Ge2Sn [I41/amd]
functional: PET-OMAD-S (machine-learned potential)
heat of formation: 0.04 eV atom⁻¹

MoPt2-type Pt₂V
functional: DFT (LDA)
heat of formation: -0.57 eV atom⁻¹
experiment: formation enthalpy -111.6 kJ/mol (direct synthesis calorimetry at 1473 K)

TiTaNbC3 [I4mm]
functional: DFT-PBEsol
heat of formation: -0.79 eV atom⁻¹

tetragonal TaTiCN [No. 123]
functional: DFT-PBEsol
heat of formation: -1.26 eV atom⁻¹

orthorhombic SiC [No. 65]
functional: r2SCAN+D3(BJ)
heat of formation: 0.26 eV atom⁻¹
experiment: SiC (3C, F-43m): formation enthalpy -62.7 kJ/mol (298 K)

cubic AlRu₃ [No. 223]
functional: PET-OMAD-S (machine-learned potential)
heat of formation: 0.07 eV atom⁻¹

trigonal AuPdSiSb [No. 156]
functional: DFT-PBEsol
heat of formation: -0.16 eV atom⁻¹

tetragonal VZrC₂ [No. 123]
functional: DFT-PBE
heat of formation: -0.49 eV atom⁻¹

Cs2NaBiCl6 [Fm-3m]
functional: PET-OMat-S+D3(BJ) (machine-learned potential)
heat of formation: -1.90 eV atom⁻¹

Ti4Al2CN [P-3m1]
functional: SevenNet-0 (machine-learned potential)
heat of formation: -1.00 eV atom⁻¹

Al3AsSb2 [P3m1]
functional: WC
remark: doubtful: it includes the strain energy of another functional's geometry
heat of formation: -0.21 eV atom⁻¹

rhombohedral SnPtO₂ [No. 166]
functional: DFT-PBEsol
heat of formation: -0.70 eV atom⁻¹

LaAu [Cmcm]
functional: DFT-PBEsol
heat of formation: -0.79 eV atom⁻¹

cubic Rh₂P [No. 225]
functional: DFT-r2SCAN
heat of formation: -0.85 eV atom⁻¹

tetragonal NiRuHfSi₂ [No. 119]
functional: DFT-PBEsol
heat of formation: -0.77 eV atom⁻¹

TiRhIrAl [P4mm]
functional: DFT-PBEsol
heat of formation: -0.90 eV atom⁻¹

HfZr2N3 [I4/mmm]
functional: DFT-r2SCAN
heat of formation: -1.93 eV atom⁻¹

trigonal Zr₂VN₃ [No. 164]
functional: LDA+SOC
remark: doubtful: it includes the strain energy of another functional's geometry
heat of formation: -1.86 eV atom⁻¹

cubic Li₃NaH₄ [No. 221]
functional: MS2
heat of formation: -0.40 eV atom⁻¹

rock-salt LaTe [Fm-3m]
functional: DFT-r2SCAN
heat of formation: -1.84 eV atom⁻¹
experiment: formation enthalpy -279.2 kJ/mol (298 K, Knudsen effusion mass spectrometry)

tetragonal TaZrCN [No. 123]
functional: DFT-PBEsol
heat of formation: -1.24 eV atom⁻¹

orthorhombic W₂TaTi [No. 35]
functional: PET-OMat-S (machine-learned potential)
heat of formation: -0.01 eV atom⁻¹

trigonal ZnHgS₂ [No. 156]
functional: DFT-PBE
heat of formation: -0.46 eV atom⁻¹

cubic InAl₃Sb₄ [No. 215]
functional: PET-OMAD-S (machine-learned potential)
heat of formation: -0.10 eV atom⁻¹